Simulation summary

VW(BO3)2 (space group R-3) was studied in r²SCAN+U, where its D_calc equals 6.09 g cm⁻³ and its E_hull (compound itself excluded from the hull) equals 13 meV atom⁻¹.
Within r2SCAN, Sc₆ZnGa (space group No. 38) is found to have a D_calc of 3.80 g cm⁻³, an E_hull (compound itself excluded from the hull) of 36 meV atom⁻¹, a cohesive energy per atom of 3.83 eV/atom and a D(EF) of 0.74 per eV per atom.
Within r²SCAN+rVV10, CsLiHg₂Br₆ (space group No. 145) is found to have a D_calc of 5.24 g cm⁻³, an E_hull (compound itself excluded from the hull) of 17 meV atom⁻¹ and a cohesive energy per atom of 2.36 eV/atom.
Within HSE06, RbFeBr3 (space group Pm-3m) is found to have a volume of 30 Å3/atom.
Within HSE06, MnFe₂Se₄ (space group No. 23) is found to have a computed direct band gap of 2.05 eV.
antiperovskite Sr₃SnO (without spin polarization) was studied in r2SCAN, where its rigidity modulus equals 40 GPa and its Young's modulus (Y) equals 95 GPa.
In the lab, EuAuP (P63/mmc) shows a volume of 22.17 Å³/atom (diffraction). Within r2SCAN, EuAuP (space group No. 194) is found to have a volume of 22 Å3/atom.
Within PBEsol+U+V (U and V by linear response), MnFeO₂(OH)₂ (space group No. 43) (element: Fe) is found to have a maximum local magnetic moment (PBEsol+U+V) of 3.87 μ_B.
As measured, LiBiF4 (I41/a) has a volume of 13.25 Å³/atom (diffraction). Within r2SCAN, scheelite-type LiBiF₄ is found to have a volume of 13 Å3/atom.
Within r2SCAN, NaGaH₄ (space group No. 88) is found to have a ΔHf of -0.2 eV/atom.
KNaPd₂H₆ (space group No. 225) was studied in r2SCAN, where its ΔHf equals -0.2 eV/atom.
Ca₂Pd₇Zn₁₀ (space group No. 160) was studied in r2SCAN, where its total magnetic moment per atom equals 0.0 μB per atom.
CsAgC₄Cl₂ (space group No. 6) was studied in r²SCAN+rVV10, where its total magnetic moment per atom equals 0.0 μB per atom.
K₂HfS₃ (space group No. 12) was studied in r2SCAN, where its total magnetic moment per atom equals 0.0 μB per atom.
Within PBE, NiNbSe₂ (space group No. 194) is found to have a volume of 17 Å3/atom.
Rb₂BaW₂O₈ (space group No. 166) was studied in HSE06, where its computed bandgap equals 6.5 eV.
Experimentally, ZrCl2 (phase not stated) has a formation enthalpy of -502 kJ/mol (298.15 K). ZrCl₂ (space group No. 62) was studied in HSEsol, where its ΔHf equals -1.9 eV/atom.
Ti2Ni5Pt (space group Cmcm) was studied in PBE, where its total magnetic moment per atom equals 0.0 μB per atom.
Within r2SCAN, CePtAl₄Si₂ (space group No. 123) is found to have a site magnetic moment (max.) of 0.99 μ_B and a Fermi-level spin polarization magnitude of 33 %.
MoN₂Br₂ (space group No. 12) was studied in r2SCAN, where its ΔHf equals -0.5 eV/atom.
TlBiCu₂O₄ (space group No. 44) (element: Cu) was studied in r²SCAN+U+V, where its mean r2SCAN linear-response U equals 7.25 eV and its average intersite interaction V with the ligands from r2SCAN linear-response theory equals 0.86 eV.
Within r2SCAN, Li5Zn6Sc3S13 (space group P3m1) (anion: S) is found to have a hydrolysis reaction energy ΔE for H₂S generation of -0.54 eV per H₂O.
In experiments on NaPt3O4 (Pm-3n), the volume is 11.51 Å³/atom (diffraction). Within PBE, NaPt₃O₄ (space group No. 223) is found to have a volume of 12 Å3/atom.
Within r²SCAN+rVV10, elpasolite Cs2NaBiF6 (space group Fm-3m) is found to have a ΔHf of -2.9 eV/atom.